DFT results

Cu-Au-Ag compound CuAuAg₇ (P312, No. 149) / MS-B86bl / formation energy per atom: 0.01 eV per atom
silver tin selenide Ag₄Sn₂Se₅ (C2/m, No. 12), Ga-on-Sn substitution (Ga(Sn)), 1/6 substitution / PBEsol / energy of substitution: 0.22 eV
Ta3Nb5N6 (Amm2) / TM / computed bandgap: 0.00 eV
platinum nickel silicide Pt₂Ni₁₂Si₇ (P-6, No. 174), Co-on-Ni substitution (Co(Ni)) (site 4 of 4), 8.33% Co-doped / SOGGA / density of states within about 0.4 eV of the Fermi energy: 0.512 states/eV per atom / spin polarization near EF: -4.04 % / total spin moment ms of the cell: 0.479 μ_B / largest local spin magnetic moment μ_spin: 0.532 μ_B
α-TiAu, Sn-on-Ti substitution (Sn(Ti)), 1/16 substitution / GAM (remark: doubtful: it includes the strain energy of another functional's geometry) / energy of substitution: 0.06 eV
IrCo2Al (P4/mmm) / MACE-MPA-0 (machine-learned potential) (remark: doubtful: it relaxed to a cell whose proportions differ from the given one's by over 8%) / C44: 152.4 GPa / VRH Poisson's ratio: 0.299 / speed of sound (longitudinal, polycrystalline): 5.232 km/s / polycrystalline transverse sound velocity: 2.803 km/s / elastic Debye temperature θD: 403.6 K
manganese iron germanide Mn₅FeGe₃ (P6₃/mcm, No. 193), Mo-on-Mn substitution (Mo(Mn)) (11-fold site), 1/20 substitution / PBEsol / unit cell dimension a: 7.173 angstrom / c: 4.970 angstrom / average distance from the dopant site to its 11 nearest neighbors: 2.646 angstrom / change in cell volume per atom: 1.385 %
lithium ruthenium fluoride LiRuF₆ (P312, No. 149), neutral vacancy on the F sublattice (V(F)), 24-site supercell, all Δμ = 0 relative to the elemental phases / SevenNet-l3i5 (machine-learned potential) / formation energy E_f: 3.01 eV
β-Mn-type Mo₃Al₂C, Mg-on-Mo substitution (Mg(Mo)), 1/12 substitution / r2SCAN+rVV10 / density of states within about 0.4 eV of the Fermi energy: 0.508 states/eV per atom
CaIrO3 (Cmcm), Al substituting for Ir, 1 in 6 / PBEsol / density of states within about 0.4 eV of the Fermi energy: 0.479 states/eV per atom
Hf3Zr4CN6 (P1), neutral Hf vacancy (site 1 of 3), 28-atom cell / r2SCAN / density of states within about 0.4 eV of the Fermi energy: 0.241 states/eV per atom
Ir-Co-Ni compound IrCo₆Ni₅ (Immm, No. 71), (001)-oriented surface, 10.4 Å thick / r2SCAN / work function Φ: 4.56 eV
Lu-Sn compound LuSn₂ (Cmcm, No. 63), (001)-oriented surface, 6.4 Å thick / r2SCAN / work function Φ: 4.05 eV
CaPd2Au4 (I4/mmm), Zn substituting for Pd, 1 in 8 / r2SCAN / density of states within about 0.4 eV of the Fermi energy: 0.288 states/eV per atom
LaLuO3 (R-3) / SCAN (remark: doubtful: it includes the strain energy of another functional's geometry) / formation energy per atom: -3.79 eV per atom
indium sulfide In₅S₈ (I-4m2, No. 119), neutral vacancy on the S sublattice (V(S)) (4-fold site), S-rich environment, 26 atoms per supercell / PET-OMAD-S (machine-learned potential) / formation energy E_f: -0.87 eV
AuCu7Sn8 (P2/m), neutral H interstitial, 32-atom cell / HSE06 / density of states within about 0.4 eV of the Fermi energy: 0.274 states/eV per atom
Hf-Ta-Ir compound HfTa₄Ir₅ (P4/mmm, No. 123) / r2SCAN+SOC / density of states within about 0.2 eV of the Fermi energy: 0.744 states/eV per atom
yttrium platinum zinc silicide Y₃PtZn₃Si₂ (P-62m, No. 189), (10-10)-oriented surface, 17.6 Å thick / MS1 / computed bandgap: 0.00 eV
calcium lead molybdenum oxide Ca₃PbMo₂O₁₀ (Pmm2, No. 25) / HSE06 / median photon energy hν for optical transitions: 8.431 eV
ordered Cd₀.₂₅Zn₀.₇₅O (Pm, No. 6), In-on-Cd substitution (In(Cd)) (site 2 of 2), 1/4 substitution / AK13 / computed maximum gap around the Fermi energy: 1.070 eV / computed gap between the highest occupied and lowest unoccupied levels: 0.000 eV [experiment: Cd0.25Zn0.75O (alloy, P63mc): band gap = 2.46 eV (film, near-band-edge luminescence)]
V₄AuAsN₂ (P-6m2, No. 187) / optPBE-vdW / density of states within about 0.2 eV of the Fermi energy: 0.812 states/eV per atom
Ca-Ni-In compound Ca₃Ni₈In (R3m, No. 160), Mn-on-Ni substitution (Mn(Ni)) (site 3 of 4), 12.5% Mn-doped / PBEsol / unit cell dimension a: 4.953 angstrom / c: 24.59 angstrom / average distance from the dopant site to its 6 nearest neighbors: 2.470 angstrom / change in cell volume per atom: 2.369 %
ordered CuBS₀.₅Se₁.₅ (C2, No. 5), As-on-S substitution (As(S)), 1/4 substitution / PBEsol / energy of substitution: 1.52 eV